Formula	Space group	System	Functional	Remark	Result	experiment
cobalt nickel boride CoNi2B3	C2/m, no. 12	-	LDA	-	density of states within about 0.4 eV of the Fermi energy 0.372 states/eV per atom	-
ReSSe	P-3m1, no. 164	-	PBE+D3(BJ)	-	density of states within about 0.2 eV of the Fermi energy 0.648 states/eV per atom; arithmetic mean of the Voigt and Reuss shear moduli 29.33 GPa; E_VRH 74.54 GPa; C11 123.2 GPa; C12 4.28 GPa; C13 41.07 GPa	-
BaCr2Zn9 intermetallic	P6/mmm, no. 191	-	PBE	-	total magnetic moment per atom 0.0 Bohr magnetons per atom	-
Pd8PI	P-4	-1% uniaxial strain along [110]	PBEsol	-	density of states within about 0.2 eV of the Fermi energy 0.466 states/eV per atom	-
BaMoP2O8	C2/m	-	HSE06	-	maximum local spin moment 1.708 Bohr magnetons	ordered moment = 1.42 μB (for Mo, with a calculated covalent form factor, at 1.5 K, by neutron diffraction, on a powder)
MnSi2	I4/mmm	-	SevenNet-l3i5 (machine-learned potential)	doubtful: it relaxed to a cell whose proportions differ from the given one's by over 8%	volume 12 Å³/atom	-
CNTaW	P3m1, no. 156	-	PET-OMAD-S (machine-learned potential)	without LO-TO splitting	ω_max(Γ) 691 1/cm	-
MoS3SeW	P3m1, no. 156	-	GFN1-xTB (tight binding)	-	electron effective mass 1.03 m_e	-
ReSTe3V	P3m1, no. 156	at 3 GPa	PBE+D3(BJ)	-	density of states within about 0.2 eV of the Fermi energy 0.652 states/eV per atom	-
In6GaNAs6	R3m	-	PET-OMat-S (machine-learned potential)	without LO-TO splitting	ω_max(Γ) 480 1/cm	-
tantalum niobium tungsten carbide TaNbWC3	Imm2, no. 44	-	MACE-MPA-0 (machine-learned potential)	without LO-TO splitting	ω_max(Γ) 568 1/cm	-
Hg2Se3TeZn2	Pm, no. 6	-	vdW-DF	-	volume 31 Å³/atom	-
NbTi3O8	C2/m	-2.4% biaxial strain in the (001) plane	PET-OMat-S (machine-learned potential)	-	energy relative to the unstrained structure 11.90 meV/atom; average in-plane stress (tensile positive) -7.084 GPa	-
α-AlC2Ti3	-	-	r2SCAN	-	density of states within about 0.4 eV of the Fermi energy 0.298 states/eV per atom	-
tantalum niobium phosphide TaNbP2	Pc, no. 7	-	PBEsol	-	volume 16 Å³/atom	-
rutile WO2	P42/mnm	-	r2SCAN	without LO-TO splitting	ω_max(Γ) 720 1/cm	-